DFT results

Crystal & Symmetry & experiment & Method & Remark & Result \\
\hline
Li₂TiGeO₅ & P4/nmm, no. 129 & a = 6.611, c = 4.437 Å (X-ray powder diffraction) & r2SCAN meta-GGA & - & lattice constant a 6.603 Å; lattice constant c 4.432 Å \\
Na₂Ta₄O₁₁ & R3̄c, no. 167 & a = 6.208, c = 36.659 Å (hexagonal) & AM05 & - & lattice constant a 6.205 Å; lattice constant c 36.785 Å \\
Sr4V2O4(Se2O5)(SeO3)4 & Fdd2 & a = 12.158, b = 25.161, c = 12.859 Å (296 K, diffraction, on the paper's own axes) & BLYP & it relaxed far from the starting structure & lattice constant a 12.386 Å; lattice constant b 26.680 Å; lattice constant c 13.521 Å \\
half-Heusler LuPtBi & F-43m & a = 6.58 Å (half-Heusler (MgAgAs type), single crystal, X-ray diffraction) & r2SCAN meta-GGA & - & lattice constant a 6.629 Å \\
triclinic TlSbS₂ & - & a = 6.123, b = 6.293, c = 11.838 Å (on the paper's own axes) & vdW-DF-cx & - & lattice constant a 6.075 Å; lattice constant b 6.283 Å; lattice constant c 11.739 Å; cell angle α 102.31 degrees; cell angle β 97.55 degrees; cell angle γ 104.70 degrees \\
haydeeite (Cu₃Mg(OH)₆Cl₂) & - & a = 6.273, c = 5.747 Å (293 K, diffraction) & r2SCAN meta-GGA & - & lattice constant a 6.215 Å; lattice constant c 5.768 Å \\
Pb2Nb2O3(SeO3)4 & C2/c & - & vdW-DF2 & - & lattice constant a 27.356 Å; lattice constant b 7.217 Å; lattice constant c 7.899 Å; cell angle β 94.03 degrees \\
eitelite Na₂Mg(CO₃)₂ & - & a = 4.939, c = 16.382 Å (single crystal, synchrotron single-crystal XRD) & B3LYP & - & lattice constant a 4.951 Å; lattice constant c 16.599 Å \\
Ba6Al4(B6O13)(B6O14)(BO3)2 & P-1 & - & r2SCAN meta-GGA & - & lattice constant a 7.024 Å; lattice constant b 13.928 Å; lattice constant c 14.754 Å; cell angle α 86.62 degrees; cell angle β 89.00 degrees; cell angle γ 83.49 degrees \\
LuAu₂ & I4/mmm, no. 139 & a = 3.623, c = 8.875 Å (MoSi2 type) & revPBE+D3 & - & lattice constant a 3.605 Å; lattice constant c 8.879 Å \\
VCl₃ & R3̄, no. 148 & a = 6.01, c = 17.34 Å (single crystal) & r2SCAN0 & - & lattice constant a 6.106 Å; lattice constant c 18.336 Å \\
blue vitriol (CuSO₄·5H₂O) & - & a = 5.968, b = 6.096, c = 10.637 Å (single crystal, 100 K, single-crystal X-ray diffraction, on the paper's own axes) & revPBE & it relaxed far from the starting structure & lattice constant a 6.117 Å; lattice constant b 6.495 Å; lattice constant c 12.657 Å; cell angle α 89.45 degrees; cell angle β 84.13 degrees; cell angle γ 73.84 degrees \\
GdScO₃ & Pnma, no. 62 & a = 5.481, c = 7.929 Å (orthorhombic perovskite, Pbnm setting, on the paper's own axes) & PBE+D3 & - & lattice constant a 5.744 Å; lattice constant b 7.938 Å; lattice constant c 5.473 Å \\
geikielite (MgTiO₃) & - & a = 5.054, c = 13.905 Å (geikielite, powder, 298 K, after cooling from 890 C, X-ray diffraction) & PBE+D3 & - & lattice constant a 5.062 Å; lattice constant c 13.880 Å \\
dolomite CaMg(CO₃)₂ & - & a = 4.813, c = 16.022 Å (dolomite) & RPBE & - & lattice constant a 4.907 Å; lattice constant c 16.614 Å \\
α-Ta₂C & - & a = 3.105, c = 4.944 Å (hcp) & r2SCAN meta-GGA & - & lattice constant a 3.109 Å; lattice constant c 4.941 Å \\
PbVO₃Cl & Pnma, no. 62 & a = 10.058, b = 5.289, c = 7.187 Å (single crystal, 298 K, single-crystal X-ray diffraction, on the paper's own axes) & PBE+U & - & lattice constant a 10.623 Å; lattice constant b 5.328 Å; lattice constant c 7.403 Å \\
SmPd2Al3 & P6/mmm & a = 5.413, c = 4.2 Å (diffraction) & r2SCAN+D4 & - & lattice constant a 5.392 Å; lattice constant c 4.203 Å \\
double perovskite Ba₂MgWO₆ & Fm3̄m, no. 225 & a = 8.134 Å (295 K, X-ray diffraction) & vdW-DF-cx & - & lattice constant a 8.089 Å \\
2H-WSe2 & P63/mmc & a = 3.29, c = 12.95 Å (hexagonal) & HSEsol & - & lattice constant a 3.258 Å; lattice constant c 13.381 Å \\
Rb₂CuVS₄ & Fddd, no. 70 & a = 5.448, b = 13.31, c = 23.431 Å (X-ray diffraction, on the paper's own axes) & revTPSS & - & lattice constant a 5.394 Å; lattice constant b 13.534 Å; lattice constant c 23.817 Å \\
YMnO₃ & P6₃cm, no. 185 & a = 6.125, c = 11.41 Å (hexagonal, LuMnO3 type, 298 K, cooled from 1100 °C, X-ray diffraction) & r2SCAN+D4 & - & lattice constant a 6.100 Å; lattice constant c 11.429 Å \\
Cs2AgBiBr6 & Fm-3m & a = 11.278 Å (cubic double perovskite, 300 K, neutron powder diffraction) & r2SCAN0 & - & lattice constant a 11.327 Å \\
Mg₂Cu & Fddd, no. 70 & a = 5.29, c = 18.33 Å (on the paper's own axes) & MS2 & - & lattice constant a 5.229 Å; lattice constant b 8.926 Å; lattice constant c 18.175 Å \\